Calculated properties

formula; symmetry; system; functional; remark; result; experimental value
CuGdO2; P63/mmc; -; PBEsol+D3; -; maximum atom-resolved spin moment 6.970 Bohr magnetons; -
InTa3; Pm-3n; -; HSE; -; DOS within ~0.2 eV of E_F 1.053 states/eV per atom; -
BaCaNi; P21/m; -; GGA-PBEsol; -; formation energy from the elements -0.05 eV/atom; -
Br6Rb2Zr; Fm-3m; -; GGA-PBEsol; -; "one-third of the trace of the high-frequency dielectric tensor 3.669; long-wavelength refractive index n_∞ averaged over polarisation directions 1.915; double refraction (n_e − n_o) 0.000"; -
Br4FrK3; Cmmm; -; r2SCAN+D3(BJ)+SOC; doubtful; harmonic average of the effective mass of holes over crystal directions 1.311 m_e; -
CaMg6Y; P-6m2; -; AM05; doubtful: it includes the strain energy of another functional's geometry; formation energy from the elements -0.06 eV/atom; -
Sr2MgZnN; P4/mmm; -; MACE-MPA-0 (machine-learned potential); -; "C44 30.12 GPa; ν (Hill average) 0.219; longitudinal wave velocity of the polycrystalline aggregate 4.444 km s⁻¹; polycrystalline shear wave velocity 2.667 km s⁻¹; elastic-constant Debye temperature T_D 303.6 K"; -
HfIrLiSn; F-43m; -; AM05; -; CBM effective mass 6.30 m_e; -
Cl6CsPb2Rb; Pmn21; same cell size and shape as CsRbPb2Br6; r²SCAN; -; "one-third of the trace of the high-frequency dielectric tensor 2.927; long-wavelength refractive index n_∞ averaged over polarisation directions 1.711"; -
C6Si3Ta2Ti; P3m1; shear strain of +1.2% between the [0001] and [11-20] directions; r²SCAN; -; lowest q = 0 optical phonon frequency ν_opt (minus sign if imaginary) 51.09 1/cm; -
corundum vanadium(III) oxide; -; +1% isotropic strain within the (11-20) plane; r²SCAN; -; calculated E_gap 0.00 eV; unstrained V2O3 (monoclinic, antiferromagnetic insulator, C2/c): band gap = 0.75 eV (single crystal, optical conductivity)
Mn4Al3Ge; P4/mmm; -; PET-OMat-S (machine-learned potential); "doubtful: it relaxed to a cell whose proportions differ from the given one's by over 8%; without LO-TO splitting"; highest Γ-point phonon frequency 333 1/cm; -
Al3Co2Mn; Cmmm; -; r²SCAN; not the ground state; "DOS within ~0.4 eV of E_F 0.422 states/eV per atom; highest zone-center phonon frequency of the computed cell 414.7 1/cm; maximum atom-resolved spin moment 3.230 Bohr magnetons"; -
BaCu2F2S2Sr; P4mm; shear strain of +2.4% between the [110] and [001] directions; GGA-PBEsol; -; "elastic strain energy 1.264 meV atom⁻¹; shear stress component 0.980 GPa"; -
Cu2NiTa; P4/mmm; -; GGA-PBEsol; without LO-TO splitting; highest Γ-point phonon frequency 262 1/cm; -
Cl6MgSn; R-3; -; PBEsol+U; -; CBM effective mass 0.64 m_e; -
CaCuO2; P4/mmm; +2% uniaxial strain along [100], other dimensions held; PBEsol+DMFT; -; calculated E_gap 0.00 eV; unstrained CaCuO2 (P4/mmm): band gap = 1.5 eV
ordered GaAs0.8Sb0.2; I-4m2; -; optB88-vdW; -; mean atomic volume 25.4 Å³ per atom; -
Al8CuPt3; Pm-3m; -; HSE; -; lowest q = 0 optical phonon frequency ν_opt (minus sign if imaginary) 106.0 1/cm; -
C2Ge3Si4Zr; Imm2; -; HSE; -; formation energy from the elements 0.13 eV/atom; -
Cs2F6GaRb; Fm-3m; -; DFT-LDA; -; calculated E_gap 6.01 eV; -
AlO2Pd; P63/mmc; same cell size and shape as PdGaO2; PBEsol+DMFT; -; "maximum PM-phase persistent d-shell moment 0.095 Bohr magnetons; instantaneous d-shell moment (maximum over sites) 0.886 Bohr magnetons; effective mass enhancement 1.322"; -
ordered GeS1.5Te0.5; Pm; -; optB88-vdW; -; mean atomic volume 23.2 Å³ per atom; -
Pb2O3 (lead sesquioxide); P21/c; 16 GPa; GGA-PBEsol; -; mean atomic volume 13.6 Å³ per atom; Pb2O3 (P21/c) at ambient pressure: volume = 15.28 Å³/atom (diffraction)